Calculated properties

[r2SCAN] intermetallic NaMnBi in P4/nmm, (110) in-plane biaxial strain of -0.75%: volume = 26.0 Å³ per atom
[PBEsol] Au2AlSn in P-6m2, -1.5% uniaxial strain along [0001] (remark: without LO-TO splitting): maximum zone-center phonon frequency (no LO-TO splitting) = 203 1/cm
[PBEsol] sodium strontium indium phosphide NaSrIn₃P₄ in P4̄3m: lowest optical phonon frequency at Γ (imaginary shown as negative) = 63.05 1/cm
[PBE] wurtzite aluminium nitride, (0001) in-plane biaxial strain of +2%: total energy per atom referenced to zero strain = 11.21 meV atom⁻¹, average in-plane stress (tensile positive) = 8.218 GPa
[SevenNet-l3i5 (machine-learned potential)] intermetallic PdNiAg₂Sn₄ in P3̄m1 (remark: without LO-TO splitting): maximum zone-center phonon frequency (no LO-TO splitting) = 188 1/cm
[r2SCAN+D3(BJ)] SiBr4 in P21/c, -1.5% uniaxial strain along [001]: a-axis length = 10.07 angstrom, length of lattice vector b = 6.718 angstrom, cell length c = 10.01 angstrom, crystal density = 3.484 g/cm^3, mean distance to the closest neighbouring atom = 2.193 angstrom, shortest Si nearest-neighbour distance = 2.191 angstrom [lab value: SiBr4 (P21/c): a = 10.285, b = 6.763, c = 10.377 Å (single crystal, 271 K, single-crystal X-ray diffraction, on the paper's own axes); unstrained SiBr4 (cubic, Pa-3): density = 3.292 g/cm³ (194 K)]
[HSE06] GaInSSe, free-standing 2D crystal: calculated lowest direct band-gap energy E_dir = 2.609 eV
[PBEsol] L12 PdCu3 in Pm-3m, +1% biaxial strain in the (001) plane (remark: doubtful): Fermi velocity averaged over the Fermi surface = 6.961 10⁵ m/s
[r2SCAN] WSe2, sheet: electron affinity = 3.69 eV
[PBE] MoFeB2 in Pmc21: mean density of states in a window of roughly ±0.2 eV centred on EF = 0.574 states/eV per atom, DOS spin polarization near EF = -38.42 %, largest local magnetic moment (spin contribution) = 1.594 Bohr magnetons
[PBE] ScBN2 in P4/mmm: crystal density = 3.695 g/cm^3, mean distance to the closest neighbouring atom = 2.109 angstrom, a-axis length = 2.982 angstrom, cell length c = 4.233 angstrom, mean distance d_avg of the 6 nearest atoms from the B site = 2.111 angstrom
[PBE] lead hafnium tin oxide Pb₂HfSnO₆ in I4/m (remark: doubtful: it includes the strain energy of another functional's geometry): formation energy from the elements = -1.96 eV per atom
[r2SCAN] Pb2SnSe3 in P-3m1: VRH shear modulus G = 30.31 GPa, Young's modulus (Voigt–Reuss–Hill average) = 76.03 GPa, elastic stiffness constant C11 = 89.73 GPa, elastic stiffness constant C12 = 25.75 GPa, elastic stiffness constant C13 = 38.92 GPa
[PBEsol] InVO3 in Pnma, on the lattice of InCrO3: mean density of states in a window of roughly ±0.4 eV centred on EF = 0.486 states/eV per atom, DOS spin polarization near EF = 93.62 %, largest local magnetic moment (spin contribution) = 1.414 Bohr magnetons
[PBEsol] hafnium zirconium titanium oxide HfZr₂TiO₈ in I4̄2m, (110) in-plane biaxial strain of -3% (remark: without LO-TO splitting): maximum zone-center phonon frequency (no LO-TO splitting) = 747 1/cm
[r2SCAN] ZrHf₃Si₄S₄ in I4mm, (100) in-plane biaxial strain of +1.6%: average in-plane stress (tensile positive) = 3.993 GPa
[HSE06@PBE] gallium aluminum arsenide Ga₄Al₃As₇ in Cm, ordered Cm structure with 52% unlike-atom pairs: calculated bandgap energy = 1.81 eV
[LDA] rock-salt strontium monosulfide: calculated lowest direct band-gap energy E_dir = 2.658 eV [lab value: smallest direct gap = 4.83 eV (NaCl type, single crystal, 2 K, direct gap at X point)]
[PBEsol] scandium indium nitride ScInN₂ in R3̄m: volume = 11.9 Å³ per atom
[HSE06@PBE] BiSbSTe₂, free-standing 2D crystal, +1.5% in-plane biaxial strain: calculated bandgap energy = 1.15 eV
[PBE] intermetallic In₅Sn in R32: crystal density = 6.905 g/cm^3, mean distance to the closest neighbouring atom = 3.338 angstrom, a-axis length = 5.959 angstrom, cell length c = 16.25 angstrom, mean distance d_avg of the 12 nearest atoms from the In site = 3.400 angstrom
[PBEsol] intermetallic NiCu₂Zn in P4/mmm: formation energy from the elements = -0.14 eV per atom
[r2SCAN+SOC] In2Al4As4BiP in P3m1, at 3 GPa: mean density of states in a window of roughly ±0.4 eV centred on EF = 0.122 states/eV per atom
[PBE] W3Ge2Si4 in Fmm2, +2.4% uniaxial strain along [010] (remark: doubtful): mean density of states in a window of roughly ±0.2 eV centred on EF = 0.114 states/eV per atom
[MACE-MPA-0 (machine-learned potential)] hafnium zirconium nitride Hf₃Zr₂N₅ in R3̄m, (0001) in-plane biaxial strain of -2.25%: volume = 11.6 Å³ per atom
[PET-OMat-S (machine-learned potential)] wurtzite SiGe in P6₃mc, (101̄0) in-plane biaxial strain of +2.4%: volume = 22.8 Å³ per atom
[HSEsol] CPH6F, sheet: calculated lowest direct band-gap energy E_dir = 5.882 eV
[MACE-MPA-0 (machine-learned potential)] barium zirconium trisulfide in P3m1: lowest optical phonon frequency at Γ (imaginary shown as negative) = 58.67 1/cm
[PBEsol] scandium aluminum nitride Sc₄Al₃N₇ in R3̄m, (0001) in-plane biaxial strain of +2%: harmonic mean of the directional hole effective masses = 0.436 mₑ, total energy per atom referenced to zero strain = 12.84 meV atom⁻¹, average in-plane stress (tensile positive) = 10.21 GPa
[HSE06] lead hafnium oxide in Pm3̄m, at the lattice parameters of PbTiO₃: calculated bandgap energy = 3.51 eV [lab value: unstrained PbHfO3 (perovskite, Pbam): band gap = 3.4 eV (optical measurement)]
[r2SCAN+rVV10] lead ruthenium nitride PbRuN₂ in R3m: mean density of states in a window of roughly ±0.2 eV centred on EF = 0.540 states/eV per atom, Fermi velocity averaged over the Fermi surface = 2.467 10⁵ m/s
[PBEsol] cubic TaPb₂ScO₆ in Fm3̄m: volume = 13.3 Å³ per atom